First-principles data

Within PBEsol, AuSi2Sb2 [C2/c] is found to have a density of states N(E) averaged over approximately EF ± 0.2 eV of 0.285 states/eV per atom.

Within PBEsol, Al4PAs3 [R3m] (+1.5% biaxial strain in the (0001) plane) is found to have an εs of 11.5.

RbZn4As3 [P4/mmm] (+1.6% uniaxial strain along [110]) was studied in PBEsol+D3(BJ), where its average volume per atom equals 20.6 Å3/atom. Experimentally, unstrained RbZn4As3 (P4/mmm) has a volume of 22.52 Å³/atom (200 K, diffraction).

ZrTi3Ge4Si4 [C2] was studied in PET-OMat-S (machine-learned potential), where its average volume per atom equals 15.8 Å3/atom.

rock salt titanium carbide (at 2.5 GPa) was studied in r2SCAN, where its density of states N(E) averaged over approximately EF ± 0.2 eV equals 0.128 states/eV per atom and its melting point equals 3315 K. In experiments on TiC (Fm-3m) at ambient pressure, the melting point is 3140 °C (mean value).

Within r2SCAN, technetium trioxide (TcO3) [Pm-3m] (remark: doubtful) is found to have a density of states N(E) averaged over approximately EF ± 0.2 eV of 0.244 states/eV per atom.

A free-standing 2D crystal of WSeTe was studied in PBE (remark: doubtful), where its IP equals 4.60 eV.

Mn3Fe3Ni4 [P4/mmm] (+3.6% uniaxial strain along [110], other dimensions held) was studied in PBEsol (remark: doubtful), where its calculated electronic band gap equals 0.00 eV.

Within PBEsol, SrMgO2 [P4/mmm] is found to have a calculated minimum direct band gap of 1.955 eV.

Within PBEsol, HfMn [Pm-3m] is found to have a theoretical density of 12.59 g cm⁻³, a ⟨dNN⟩ of 2.714 Å, a unit-cell edge length a of 3.134 Å and an average nearest-neighbor distance at the 8-coordinate Mn site of 2.714 Å.

Within GW (G₀W₀@PBE), Li4Br3Cl [Pm-3m] (+1.12% shear strain between [001] and [110]) is found to have a calculated electronic band gap of 7.40 eV.

perovskite cesium cadmium fluoride (+1.2% uniaxial strain along [001]) was studied in CHGNet 0.3.0+D3(BJ) (machine-learned potential), where its strain energy equals 0.524 meV/atom and its uniaxial stress (+ tensile, − compressive) equals 0.759 GPa.

Within PET-OMat-S (machine-learned potential), Zr2Hf2C3N [R-3m] (+0.5% biaxial strain in the (0001) plane) is found to have a strain energy of 0.986 meV/atom and a mean in-plane stress (negative in compression) of 2.467 GPa.

Within rev-vdW-DF2, 2H-tungsten ditelluride (-1.5% biaxial strain in the (0001) plane) is found to have a strain perpendicular to the (0001) plane of 0.759 %.

Within PBE+D3(BJ), Bi2TeI [R-3m] (-3.6% biaxial strain in the (0001) plane) is found to have a strain energy of 15.01 meV/atom and a mean in-plane stress (negative in compression) of -1.909 GPa.

Ni4Pt4CoFe3 [Pmm2] (+2% uniaxial strain along [100]) was studied in TPSS, where its magnetic moment equals 1.27 μ_B/atom.